PBE gives Co₃Mn₃Pt₂ (P4mm, No. 99) (+1.2% strain applied along the [110] axis) (remark: not the ground state) a V/N of 13.4 A^3/atom.

RPBE predicts that Al₅CuNiPt₂ (P3m1, No. 156) (at 1.5 GPa) has a V/N of 16.9 A^3/atom.

r2SCAN+D3(BJ) predicts that W4SeS7 (Cm) (-2% biaxial strain in the (100) plane) has a V/N of 17.7 A^3/atom.

PET-OMat-S (machine-learned potential) gives CuPt-ordered AsIn₂Sb (under biaxial strain of -1.6% in the (112̄0) plane) a V/N of 32.4 A^3/atom.

CHGNet 0.3.0 (machine-learned potential) predicts that pseudobrookite ferric titanate (under biaxial strain of +3% in the (100) plane) has a V/N of 12.2 A^3/atom. When unstrained Fe2TiO5 (Cmcm) is measured, the volume is 11.32 Å³/atom (diffraction).

PBE+D3(BJ)-ATM gives LiAg3 (P63/mmc) (+3% biaxial strain in the (0001) plane) a V/N of 16.8 A^3/atom.

PBE gives O₈TaTi₃ (Cmmm, No. 65) a V/N of 11.1 A^3/atom.

PET-OMat-S (machine-learned potential) predicts that Fe2Au3Ni3 (Pmmm) has a V/N of 13.9 A^3/atom.

PET-MAD-S 1.6 (machine-learned potential) predicts that orthorhombic calcium chloride (Pnnm, No. 58) has a V/N of 28.1 A^3/atom. In the lab, it shows a volume of 28.09 Å³/atom (diffraction).

PET-MAD-S 1.6 (machine-learned potential) predicts that AlBP₂ (R3m, No. 160) has a V/N of 15.9 A^3/atom.

PET-OMat-S (machine-learned potential) predicts that GaIn₃N₄ (P4̄3m, No. 215) has a V/N of 14.9 A^3/atom.

PET-OMat-S (machine-learned potential) gives Ag₃In₄ (I4/mmm, No. 139) (under biaxial strain of +1.5% in the (001) plane) a V/N of 22.3 A^3/atom.

r2SCAN gives KCd4As3 (R-3m) a V/N of 26.4 A^3/atom. Measurements on KCd4As3 (R-3m) find a volume of 25.91 Å³/atom (200 K, diffraction).

PBE predicts that HfNbO₈Ti₂ (Pmmm, No. 47) has a V/N of 11.6 A^3/atom.

r2SCAN+D3(BJ) predicts that In2Al2N3Sb (P3m1) (at 1 GPa) has a V/N of 16.1 A^3/atom.

LDA gives TiCoGa5 (P4/mmm) a V/N of 14.4 A^3/atom.